Computed values

HfZrN2 [P4/mmm], -2% biaxial strain in the (001) plane by PET-MAD-S 1.6 (machine-learned potential) → lowest zone-center optical phonon frequency (negative if imaginary) 132.9 cm^-1
CrN [P63/mmc] by AM05 (remark: doubtful) → DOS near E_F (about ±0.2 eV) 0.735 states/eV per atom, mean Fermi velocity ⟨v_F⟩ 3.519 10⁵ m/s
ZrTi9Ge6 [Amm2], at 3 GPa by r2SCAN → first-shell Ge bond distance (max.) 3.075 angstrom, ΔV/V -2.043 %
orthorhombic Rb₃PtMnO₄ [No. 63] by r2SCAN → maximum site-projected spin moment 3.590 Bohr magnetons
monoclinic Pd₂Ir₂GeSi₃ [No. 6] by PBE → average of the 10 shortest interatomic distances from the Ir site 2.655 angstrom
rhombohedral CoNi₃ [No. 166], under uniaxial strain of -0.5% in the [0001] direction by WC → DOS near E_F (about ±0.2 eV) 1.216 states/eV per atom, mean Fermi velocity ⟨v_F⟩ 2.960 10⁵ m/s, DOS spin polarization near E_F -72.83 %, maximum site-projected spin moment 1.672 Bohr magnetons [measured: unstrained CoNi3 (Fm-3m): ordered moment 1.9 μB (for Co, neutron diffraction)]
tetragonal RuPtNiAl₃ [No. 99] by SCAN (remark: doubtful: it includes the strain energy of another functional's geometry) → heat of formation -1.0 eV atom⁻¹
ilmenite-type MnGeO₃, under uniaxial strain of -1.2% in the [0001] direction by HSE06 → calculated lowest direct bandgap 3.594 eV, maximum site-projected spin moment 4.565 Bohr magnetons [measured: MnGeO3 (R-3): ordered moment 4.6 μB (for Mn, at 4.2 K, by neutron diffraction, on a powder)]
smithsonite (ZnCO₃) [No. 167], uniaxially strained by -3.6% along [0001], zero transverse strain by PBEsol → strain energy per atom 6.853 meV/atom, axial stress under uniaxial loading (tensile positive) -6.076 GPa
osbornite (TiN) by AM05 → compression modulus 300 GPa [measured: bulk modulus 318 GPa (rock-salt)]
trigonal In₃P₂As [No. 156], ordered P3m1 structure with 17% unlike-atom pairs by LDA → calculated band gap 0.2 eV
cubic Ta₃Mg [No. 223] by WC → calculated band gap 0.0 eV
tetragonal WV₂MoO₁₀ [No. 81], under uniaxial strain of -1% in the [100] direction by PBEsol (remark: doubtful: the k-mesh, or the interpolation on it, may be too coarse) → magnetic moment per atom 0.1 μB per atom
rhombohedral GeSb₂S₄ [No. 160], -1.6% isotropic strain within the (0001) plane by rev-vdW-DF2 → cell length a 3.802 angstrom, unit-cell parameter c 38.41 angstrom, mass per unit volume 4.603 g/cc, mean NN distance 2.647 angstrom, minimum first-shell distance around S 2.508 angstrom, first-shell S bond distance (max.) 2.901 angstrom
orthorhombic Na₃PAs₂Br₂ [No. 42] by PBEsol → effective mass of electrons 1.23 m₀
NiAg [Pm-3m] by TPSS → mean Fermi velocity ⟨v_F⟩ 2.438 10⁵ m/s, maximum site-projected spin moment 0.256 Bohr magnetons